First-principles data

| Formula | Space group | System | Method | Mean atomic volume [Å³ per atom] | experimental value |
|---|---|---|---|---|---|
| cubic lead(II) zirconate | - | external pressure of 2 GPa | PBEsol | 14 | PbZrO3 (Pbam) at ambient pressure: volume 14.27 Å³/atom (100 K, diffraction) |
| WNbC | P3m1, trigonal | - | PBEsol | 13 | - |
| Ni2Pt2GeSi3 | Pm | at 10 GPa | PBE | 14 | - |
| In2AgPdBa | I4mm, tetragonal | - | PBE | 27 | - |
| GaIn3Te2Se2 | F222, orthorhombic | - | PBE | 30 | - |
| HfCaO2F2 | R3m, rhombohedral | uniaxial strain ε = -1.6% along [11-20] | LDA | 12 | - |
| zinc silicon nitride | R3m, rhombohedral | - | PBE | 11 | - |
| Zn5CdSe6 | P3m1, trigonal | - | PBEsol | 23 | - |
| hcp Co | P63/mmc | - | PET-OMat-S (machine-learned potential) | 11 | volume 11.07 Å³/atom (diffraction) |
| Ti2CaBaO6 | P4/mmm, tetragonal | - | PET-OMat-S (machine-learned potential) | 12 | - |
| stannous sulfide | Imm2, orthorhombic | ε_biax = -1.2% in the (010) plane | optB88-vdW | 25 | unstrained SnS (Pnma): volume 24.54 Å³/atom (diffraction) |
| YTlS2 | R-3m, rhombohedral | - | SevenNet-l3i5 (machine-learned potential) | 27 | - |
| cubic BaTiO3 | Pm-3m | +1.6% biaxial strain in the (001) plane | r²SCAN | 13 | unstrained BaTiO3 (Pm-3m): volume 12.89 Å³/atom (diffraction) |
| cesium tribromocuprate(II) | C222_1, orthorhombic | ε_biax = -1.5% in the (010) plane | r²SCAN | 31 | unstrained CsCuBr3 (C2221): volume 30.98 Å³/atom (diffraction) |
| cadmium indium selenide | P-42m, tetragonal | - | CHGNet 0.3.0 (machine-learned potential) | 31 | - |
| CSi2 | P3m1 | - | GFN1-xTB (tight binding) | 14 | - |
| In10Rh2ZrCa | Pmmm, orthorhombic | uniaxial strain ε = -1.2% along [001] | optB88-vdW | 23 | - |
| Cd2Br3I | P-6m2, hexagonal | - | PBE | 38 | - |
| In2CTe | R3m | +1% biaxial strain in the (0001) plane | PET-MAD-S 1.6 (machine-learned potential) | 25 | - |
| cubic trisilicon tetranitride | - | - | r²SCAN | 8 | Si3N4 (P63/m): volume 10.40 Å³/atom (295 K, diffraction) |
| W4SSe7 | P3m1 | - | optB88-vdW | 21 | - |
| YAl3N4 | Cmmm | - | PBE | 10 | - |
| As4S4TeSe | Imm2, orthorhombic | uniaxial strain ε = -3% along [100] | PET-MAD-S 1.6+D3(BJ) (machine-learned potential) | 27 | - |
| rock-salt BaS | Fm-3m | - | PBE | 34 | volume 32.58 Å³/atom (diffraction) |